When NASICON-type MnTi4(PO4)6 is calculated with r²SCAN+U, the volume is 13 Å3/atom.

When cuprous selenide (space group #96) is calculated with HSE06, the volume is 17 Å3/atom. Measurements on Cu2Se (F-43m) find a volume of 16.60 Å³/atom (diffraction).

When thallous bromide (space group #148) is calculated with r²SCAN+rVV10, the volume is 34 Å3/atom. Experiment gives TlBr (Pm-3m) a volume of 31.52 Å³/atom (diffraction).

We ran r²SCAN+rVV10 on LiMg2InTe4 (space group I-4) and found that its volume is 33 Å3/atom.

When Sr3CaHfO6 (space group #167) is calculated with r2SCAN, the volume is 15 Å3/atom.

We ran r²SCAN+rVV10 on SrCuSbOSe2 (space group #11) and found that its volume is 21 Å3/atom.

When NaBeP (space group P4/nmm) is calculated with HSEsol, the volume is 15 Å3/atom.

We ran r2SCAN on K2P4O11 (space group #1) and found that its volume is 16 Å3/atom.